DFT results

trigonal Na3InCl6 in P-31c was studied in HSE, where its average volume per atom equals 26.2 Å³ per atom. In3AsSe3 in R3m was studied in r²SCAN+rVV10, where its average volume per atom equals 28.5 Å³ per atom. Sr6GeO8 in Fm-3m, cubic was studied in r²SCAN, where its average volume per atom equals 16.8 Å³ per atom. As measured, Li2CdSnSe4 (Pna21) has a volume of 25.80 Å³/atom (293 K, diffraction). Li2CdSnSe4 in I-42m, tetragonal was studied in r²SCAN+rVV10, where its average volume per atom equals 25.6 Å³ per atom. Within r²SCAN+D4, ZrTe5 in Cmcm, orthorhombic (spin polarisation off) is found to have an average volume per atom of 34.4 Å³ per atom. AgHg2GaS4 in Pmn21, orthorhombic was studied in r²SCAN+rVV10, where its average volume per atom equals 23.4 Å³ per atom. Measurements on MgCrO4 (Cmcm) find a volume of 11.78 Å³/atom (diffraction). Within r²SCAN, MgCrO4 in Cmcm is found to have an average volume per atom of 12.1 Å³ per atom. Within r²SCAN, ScCoB4 in Pbam is found to have an average volume per atom of 8.6 Å³ per atom. Within r²SCAN, Ba7SrTa32O88 in P312, trigonal is found to have an average volume per atom of 13.4 Å³ per atom. Y2Zn2Te in P-6m2, hexagonal was studied in r²SCAN, where its average volume per atom equals 24.4 Å³ per atom. ThCu2Ge2 in I4/mmm, tetragonal was studied in r²SCAN, where its average volume per atom equals 17.5 Å³ per atom. Within r²SCAN+rVV10, BiScTe3 in R3m is found to have an average volume per atom of 32.4 Å³ per atom. Cu2CdSiSe3S in Cm, monoclinic was studied in r²SCAN, where its average volume per atom equals 21.5 Å³ per atom. CdInSbTe in R3m, rhombohedral was studied in r²SCAN+rVV10, where its average volume per atom equals 34.7 Å³ per atom. Pr5PdSb2 in Pnma, orthorhombic was studied in r²SCAN+rVV10, where its average volume per atom equals 30.2 Å³ per atom. V3Zn in Pm-3n was studied in OFR2, where its average volume per atom equals 13.3 Å³ per atom.